Calculated properties

Crystal	Space group	Case	Functional	Remark	Result	experiment
tetragonal FeRu	#129	+3% biaxial strain in the (001) plane	MACE-MPA-0 (machine-learned potential)	-	cell volume per atom 13.0 Å3/atom	-
WCoSi4	P4/mmm	-	SevenNet-0 (machine-learned potential)	without LO-TO splitting	highest Γ-point phonon frequency 396 1/cm	-
rhombohedral NiPtAl₅	#160	-	PET-OMat-S (machine-learned potential)	without LO-TO splitting	highest Γ-point phonon frequency 339 1/cm	-
SnSi3O8	P3m1	-	SevenNet-l3i5 (machine-learned potential)	-	cell volume per atom 19.8 Å3/atom	-
GeSi3	P3m1	-	B3LYP	-	computed electronic band gap 1.97 eV	-
orthorhombic FeAsCl	#31	-	GGA-PBEsol	-	cell volume per atom 15.7 Å3/atom	-
trigonal TlAlPAs	#156	-	PET-OMAD-S (machine-learned potential)	-	second-order elastic constant C44 22.74 GPa; Poisson's ratio νH in the Hill approximation 0.311; polycrystalline P-wave velocity 4.132 km s⁻¹; transverse wave speed cT in a polycrystalline solid 2.162 km s⁻¹; Debye temperature (elastic) 246.9 K	-
cubic Ag₂HgSn	#216	-	GGA-PBEsol	-	formation energy 0.10 eV atom⁻¹	-
trigonal SbTe₂	#164	-	GGA-PBEsol	doubtful: the k-mesh, or the interpolation on it, may be too coarse	electronic density of states near the Fermi level (within about 0.2 eV) 0.785 states/eV per atom; mean magnitude of the group velocity on the Fermi surface 7.737 10⁵ m/s	-
trigonal ordered InAs₀.₅Sb₀.₅	#156	-	WC	-	cell volume per atom 31.2 Å3/atom	-
trigonal Au₂CuIn₃Sn₆	#156	+0.8% biaxial strain in the (0001) plane	GGA-PBEsol	-	ε⊥ (normal to the (0001) plane) -0.728 %	-
tetragonal FeCo₂CSn	#123	-	GGA-PBE	doubtful	electronic density of states near the Fermi level (within about 0.2 eV) 0.705 states/eV per atom	-
orthorhombic ordered Mg₀.₅Zn₀.₅O	#65	-	rSCAN	-	computed minimum direct band gap 2.593 eV	Mg0.5Zn0.5O (alloy, P63mc): band gap 4.5 eV (film)
hexagonal Mo₃ReS₈	#187	+1.6% biaxial strain in the (0001) plane	GFN1-xTB (tight binding)	doubtful: it relaxed to a cell whose proportions differ from the given one's by over 8%	electronic density of states near the Fermi level (within about 0.4 eV) 0.201 states/eV per atom; strain energy Es 5.396 meV atom⁻¹; mean biaxial stress (tension positive) 2.940 GPa	-
WSeTe	P-6m2	-	HSE06@PBE	-	computed minimum direct band gap 1.224 eV	-
orthorhombic PdNiSn₈	#21	-	GGA-PBEsol	-	formation energy -0.23 eV atom⁻¹	-
trigonal ordered Sn₀.₁₂₅Ge₀.₆₂₅Si₀.₂₅	#156	P3m1 order with 30% unlike pairs	DFT-LDA	-	computed electronic band gap 0.00 eV	-
sphalerite-type cadmium selenide	-	-3% uniaxial strain along [001]	PET-OMat-S (machine-learned potential)	without LO-TO splitting	highest Γ-point phonon frequency 158 1/cm	unstrained CdSe (zincblende, F-43m): zone-centre TO phonon 169 cm⁻¹ (300 K)
Sn5Ge4Si	Cm	+3% uniaxial strain along [010]	GGA-PBEsol	-	electronic density of states near the Fermi level (within about 0.2 eV) 0.093 states/eV per atom; strain energy Es 5.456 meV atom⁻¹; uniaxial stress (tension positive) 2.101 GPa	-
rhombohedral ScIn₂AlO₆	#146	-	optB86b-vdW	-	computed minimum direct band gap 3.069 eV	-
Ni2In-type magnesium germanide	-	-	GGA-PBEsol	-	electronic density of states near the Fermi level (within about 0.2 eV) 0.322 states/eV per atom	-
HfZr6TiN8	P2/m	-	r²SCAN+rVV10	-	electronic density of states near the Fermi level (within about 0.4 eV) 0.330 states/eV per atom	-
wurtzite aluminum arsenide	-	-	DFT-LDA	-	Debye temperature (elastic) 381.2 K	AlAs (cubic, F-43m): Debye temperature 417 K (300 K)
tetragonal Cu₂SiO₄	#141	+1.5% uniaxial strain along [001]	MACE-MPA-0 (machine-learned potential)	doubtful: it relaxed to a cell whose proportions differ from the given one's by over 8%	cell volume per atom 11.8 Å3/atom	-